Computed values

According to r2SCAN meta-GGA, tetragonal potassium niobate has an E_f of -2.8 eV atom⁻¹. Measurements on KNbO3 (orthorhombic perovskite, Amm2) find a formation enthalpy of -1336 kJ/mol (powder, 298 K, oxide melt solution calorimetry with thermochemical cycle).

At the r2SCAN+rVV10 level, PSCl2F [No. 62] shows an E_f of -1.2 eV atom⁻¹.

According to r2SCAN meta-GGA, olivine lithium manganese phosphate has an E_f of -2.4 eV atom⁻¹.